First-principles data

Q: What does hybrid DFT (HSE06) give for PdTa4V4 (Cm)?
A: The average volume per atom is 15.5 Å³ per atom.

Q: What does r²SCAN-L give for GaInPd12W2 (I4/mmm)?
A: The average volume per atom is 15.4 Å³ per atom.

Task: estimate the hybrid DFT (HSE06) result for AgAuGaTi (P4/nmm).
Answer: average volume per atom 17.0 Å³ per atom

Task: estimate the DFT (PBEsol) result for C2Sc3Y3 (C2) (remark: doubtful: it relaxed to a cell whose proportions differ from the given one's by over 8%).
Answer: average volume per atom 21.6 Å³ per atom

Task: estimate the PET-OMat-S (machine-learned potential) result for LaPt2Ni3 (P6/mmm).
Answer: average volume per atom 16.4 Å³ per atom

Q: What does DFT (PBEsol) give for Al2Ga2S2SeTe3 (P1)?
A: The average volume per atom is 27.1 Å³ per atom.

Q: What does DFT (PBEsol) give for Be2SeTe (I-42d)?
A: The average volume per atom is 19.4 Å³ per atom.

Q: What does hybrid DFT (HSE06) give for Br2CsH (I4/mcm)?
A: The average volume per atom is 36.0 Å³ per atom.

Task: estimate the hybrid DFT (HSE06) result for AgBGaNaO4 (I-4).
Answer: average volume per atom 11.0 Å³ per atom

Task: estimate the DFT (r2SCAN) result for N5V4 (I4/m).
Answer: average volume per atom 9.0 Å³ per atom

Q: What does PET-OMAD-S (machine-learned potential) give for La3Sb (Pm-3m)?
A: The average volume per atom is 29.7 Å³ per atom.

Task: estimate the DFT (PBEsol) result for Co2InNb2 (P4/mbm).
Answer: average volume per atom 14.9 Å³ per atom

Q: What does MACE-MPA-0+D3(BJ) (machine-learned potential) give for LiTaO3 (Cmcm)?
A: The average volume per atom is 14.3 Å³ per atom.
Experiment gives LiTaO3 (R3c) a volume of 10.56 Å³/atom (diffraction).

Task: estimate the DFT (r2SCAN) result for Br2F4GeNa2Sn (Pm).
Answer: average volume per atom 19.9 Å³ per atom

Q: What does DFT (r2SCAN) give for HfVSn2O8 (Immm)?
A: The average volume per atom is 11.7 Å³ per atom.

Q: What does DFT (r2SCAN) give for Br2I2In2Sn (C2/m)?
A: The average volume per atom is 38.1 Å³ per atom.

Task: estimate the PET-OMat-S (machine-learned potential) result for Au3LuPd (Cm).
Answer: average volume per atom 18.4 Å³ per atom

Task: estimate the GFN1-xTB (tight binding) result for B3N2P (Cmcm).
Answer: average volume per atom 10.8 Å³ per atom

Task: estimate the PET-OMat-S (machine-learned potential) result for BiO8V2Y (I-4m2).
Answer: average volume per atom 14.3 Å³ per atom

Task: estimate the DFT (PBEsol) result for IrO7Y3 (Cmcm).
Answer: average volume per atom 12.5 Å³ per atom

Q: What does DFT (r2SCAN) give for BaGaNiPd (R3m)?
A: The average volume per atom is 22.4 Å³ per atom.

Q: What does MACE-MPA-0 (machine-learned potential) give for FeMo5Co (Amm2)?
A: The average volume per atom is 14.5 Å³ per atom.

Q: What does DFT (r2SCAN) give for CaMgPd (Pnma)?
A: The average volume per atom is 22.3 Å³ per atom.

Q: What does PET-OMat-S (machine-learned potential) give for Mo2NbNi2Ti7 (I4mm)?
A: The average volume per atom is 15.6 Å³ per atom.

Q: What does DFT (PBEsol) give for TiPtAu (P4/nmm)?
A: The average volume per atom is 15.8 Å³ per atom.

Q: What does MACE-MPA-0 (machine-learned potential) give for PbSbO2I (Cmcm)?
A: The average volume per atom is 22.8 Å³ per atom.

Task: estimate the SevenNet-0 (machine-learned potential) result for La3Rh2PtSn3 (P-62m).
Answer: average volume per atom 23.6 Å³ per atom

Q: What does SevenNet-l3i5 (machine-learned potential) give for Si3Ta4 (I4/mmm)?
A: The average volume per atom is 16.0 Å³ per atom.

Task: estimate the PET-OMAD-S (machine-learned potential) result for SrScAgTe3 (Cmcm).
Answer: average volume per atom 27.9 Å³ per atom

Task: estimate the DFT (PBEsol) result for In3Mg2Pd2 (C2/m).
Answer: average volume per atom 20.0 Å³ per atom

Q: What does DFT (PBEsol) give for dibarium germanate (I4/mmm)?
A: The average volume per atom is 14.6 Å³ per atom.

Q: What does SevenNet-0 (machine-learned potential) give for As8Pd3Rh (R-3)?
A: The average volume per atom is 18.6 Å³ per atom.